Computed values

In3AlN3Sb [Cm]; rev-vdW-DF2; DOS within ~0.2 eV of EF: 0.054 states/eV per atom
orthorhombic Ti3Mo [Immm, orthorhombic]; r2SCAN+SOC; DOS within ~0.2 eV of EF: 1.187 states/eV per atom; ⟨vF⟩: 2.804 10⁵ m/s
HfRh2Ga [I4/mmm]; HSE12; atomic volume: 15.2 Å3/atom
rhombohedral MgSnSe2 [R-3m, rhombohedral], at 2 GPa; HISS; atomic volume: 23.2 Å3/atom
rhombohedral Mo2Ru4RhAl [R-3m, rhombohedral]; MACE-MPA-0 (machine-learned potential); lowest optical phonon frequency at Γ (imaginary shown as negative): 103.1 1/cm
monoclinic NaLiMg2I6 [Cm, monoclinic]; r2SCAN+D3(BJ); atomic volume: 36.4 Å3/atom
monoclinic InGaAl4N3P3 [Cm, monoclinic]; PBEsol; atomic volume: 15.7 Å3/atom
trigonal Ga4In2PSb5 [P3m1, trigonal]; MACE-MPA-0 (machine-learned potential); atomic volume: 30.3 Å3/atom
rhombohedral MgLu2SiO6 [R-3, rhombohedral]; r2SCAN; volumetric mass density: 8.209 g/cc; average nearest-neighbour interatomic distance: 1.889 angstrom; a: 5.282 angstrom; unit cell dimension c: 12.52 angstrom; average nearest-neighbor distance around Lu (CN = 12): 2.628 angstrom
wurtzite GaN [P63mc], -1% biaxial strain in the (10-10) plane; HSE06; calculated minimum direct band gap: 3.275 eV; vs experimental value: unstrained GaN (hexagonal, P63mc): band gap = 3.4 eV
orthorhombic Mn6GaSn2Si3 [Cmmm, orthorhombic], at 4 GPa; PBEsol; atomic volume: 12.4 Å3/atom
Cd2HgZn2Se5 [R3m]; Stillinger-Weber (force field) (remark: without LO-TO splitting); ω_max(Γ): 315 1/cm
orthorhombic Fe3MnCo2 [Cmmm, orthorhombic]; PBEsol (remark: doubtful); bulk modulus B: 202 GPa
SrCa2Ga2As4 [C2/m]; PET-OMat-S (machine-learned potential); bulk modulus B: 33 GPa
tetragonal Nb4Co [I4/m, tetragonal], on the lattice of Nb4Rh; HSE06 (remark: without LO-TO splitting); ω_max(Γ): 245 1/cm
monoclinic RbKSb2S4 [C2, monoclinic]; r2SCAN+SOC; harmonic mean of the directional hole effective masses: 1.150 m_0
tetragonal Y2SnMoO8 [I-4, tetragonal]; mBJ (remark: doubtful); harmonic mean of the directional hole effective masses: 3.856 m_0
tetragonal Zr3Pd4Sb4 [I-42m, tetragonal]; PET-OMAD-S (machine-learned potential); lowest optical phonon frequency at Γ (imaginary shown as negative): 85.16 1/cm
Zr2CoNi [P21/m], -1% biaxial strain in the (001) plane; MACE-MPA-0 (machine-learned potential); E_strain: 1.398 meV atom⁻¹; mean in-plane stress σ∥ (positive = tensile): -1.384 GPa
monoclinic AlWN3 [P2_1/m, monoclinic]; HSE06 (remark: doubtful); harmonic mean of the directional hole effective masses: 1.074 m_0
hexagonal ZrO; PBEsol; atomic volume: 12.6 Å3/atom; vs experimental value: ZrO (Fm-3m): volume = 12.33 Å³/atom (diffraction)
rhombohedral SnCl3 [R-3, rhombohedral]; optB88-vdW (remark: without LO-TO splitting); ω_max(Γ): 343 1/cm
rhombohedral Zr4CN3 [R-3m, rhombohedral]; vdW-DF-cx; DOS within ~0.2 eV of EF: 0.308 states/eV per atom
rock-salt ZrC [Fm-3m, cubic]; RPA@r2SCAN; ΔEf: -0.99 eV per atom; vs experimental value: formation enthalpy = -197 kJ/mol (fcc metal sublattice, 298 K)
tetragonal Ba3PtO4 [I4/mmm, tetragonal]; MACE-MPA-0 (machine-learned potential) (remark: without LO-TO splitting); ω_max(Γ): 520 1/cm
monoclinic K2YBiS4 [P2/m, monoclinic]; HSE06; ΔEf: -1.45 eV per atom
orthorhombic TaRuNiCu [Pmmm, orthorhombic]; MACE-MPA-0 (machine-learned potential); ΔEf: -0.21 eV per atom
trigonal MnHgS2 [P3m1, trigonal], on the lattice of CdHgS2; HSE06; largest atomic spin magnetic moment: 4.590 μ_B
rhombohedral KLi2As [R-3m, rhombohedral]; PET-OMAD-S+D3(BJ) (machine-learned potential); bulk modulus B: 23 GPa
monoclinic Sr6Te3S2Se [C2, monoclinic]; PBEsol; static εr: 13.4
tetragonal SnS2 [I-42d, tetragonal]; AFQMC; E_coh per atom: 3.577 eV per atom; vs experimental value: SnS2 (P-3m1): cohesive energy = 3.49 eV per atom (heats of formation)
NbGa [Cmcm]; PBEsol+DMFT; highest long-lived on-site d-electron moment in the paramagnetic (PM) phase: 0.044 μ_B; largest instantaneous d-shell moment m_inst: 1.734 μ_B; ratio of the quasiparticle effective mass to the band mass: 1.112